formula, space group, system, method, remark, result, measured
ordered Sn₀.₂₅Si₀.₇₅, Cm, +3% biaxial strain parallel to (001), DFT-HSE06, -, computed Eg^dir 1.075 eV; ΔE vs. the undeformed cell 20.26 meV/atom; mean in-plane stress σ∥ (positive = tensile) 4.478 GPa, -
Sn₂Rh, Fm3̄m, -, PET-MAD-S 1.6 (machine-learned potential), without LO-TO splitting, ω_max(Γ) 163 1/cm, -
PdSr₃As₄, Immm, -, rev-vdW-DF2, -, density of electronic states g(E) within roughly 0.2 eV on either side of the Fermi level 0.306 states/eV per atom, -
MgBa₄, I4/m, -, DFT-PBEsol, -, average volume per atom 50.4 A^3/atom, -
Ga₂NP, P3m1, -, PET-MAD-S 1.6 (machine-learned potential), without LO-TO splitting, ω_max(Γ) 652 1/cm, -
Au, I4/mmm, -, DFT-PBEsol, -, average volume per atom 17.2 A^3/atom, "Au (Fm-3m): volume = 16.88 Å³/atom (293 K, diffraction)"
MoWTa₂P₄, Amm2, -, DFT-PBEsol, -, average volume per atom 14.8 A^3/atom, -
Mo₃Ta₄, R3̄m, -, DFT-r2SCAN, -, "mass per unit volume 14.25 g cm⁻³; average nearest-neighbor distance 2.742 Å; lattice parameter a 4.548 Å; unit-cell parameter c 19.73 Å; ⟨dNN⟩ (Ta site, 14-fold coordination) 2.984 Å", -